{"compound": "monoclinic Na6OS8Si3", "space_group": "P2_1/c, no. 14", "system": "r²SCAN-relaxed geometry", "method": "r²SCAN0", "computed Eg (direct) [eV]": 5.72}
{"compound": "rock-salt LaN", "space_group": "Fm-3m", "method": "optB88-vdW", "V/N [A^3/atom]": 18.6, "lab value": "volume = 18.30 Å³/atom (diffraction)"}
{"compound": "chalcopyrite CuAlS2", "space_group": "I-42d", "method": "MS2", "a [Å]": 5.288, "lattice parameter c [Å]": 10.478, "lab value": "a = 5.323, c = 10.44 Å (chalcopyrite, 298 K)"}
{"compound": "tetragonal Ge2MnNa2Se6", "space_group": "I4/mcm, no. 140", "method": "BLYP", "computed band gap [eV]": 0.99, "lab value": "optical gap = 1.93 eV (an indirect gap, at an unstated temperature, by UV-vis-NIR spectroscopy)"}